Calculated properties

r²SCAN+rVV10 predicts that SnP (space group P-3m1) has a net spin moment of 0.00 μB/atom.

r²SCAN predicts that PbGaF7 (space group Imma) has a net spin moment of 0.00 μB/atom.

r²SCAN gives ZrFeP (space group Pnma) an atomic volume of 14.5 Å3/atom.

r²SCANh gives GdCr7N16 (space group P-6m2) a calculated energy band gap of 0.00 eV.

r²SCAN gives Y8HfN11 (space group P4mm) a crystal density of 5.81 g/cm3, a cohesive energy Ec of 6.31 eV per atom and an electronic density of states at the Fermi level N(EF) of 0.187 per eV per atom.

HSE gives Na2PdC2 (space group P-3m1) a calculated energy band gap of 1.49 eV. When Na2PdC2 (P-3m1) is measured, the smallest direct gap is 2.09 eV (powder, diffuse reflectance).

r²SCAN gives WCoSi (space group Ama2) a root mean square Fermi velocity of 2.98 10⁵ m/s, a plasma frequency for light polarized along a of 2.57 eV, a Drude plasma frequency for E ∥ b of 1.90 eV and a plasma frequency along the c axis of 1.50 eV.

r²SCAN+rVV10 predicts that HgPd2Te6 (space group R-3) has a bulk modulus K of 62 GPa.

r²SCAN predicts that the (101) surface plane of Ca2HfO4 (space group Pbam) has a surface energy γ of 1.25 J/m^2.

r²SCAN+D4 predicts that ZnRhTe (space group P-3m1) has a crystal density of 8.63 g/cm3, an energy above the convex hull of competing phases of 169 meV/atom and an electronic density of states at the Fermi level N(EF) of 0.40 per eV per atom.

r²SCAN gives the (11-21) surface of ThCo5 (space group P6/mmm) an electron work function of 3.82 eV.

HSE gives lithium aluminate (space group C2/c) a calculated minimum direct energy gap of 8.27 eV, a crystal density of 3.52 g/cm3 and an energy above the convex hull of competing phases of 18 meV/atom. In experiments on LiAlO2 (phase not stated), the density is 2.554 g/cm³.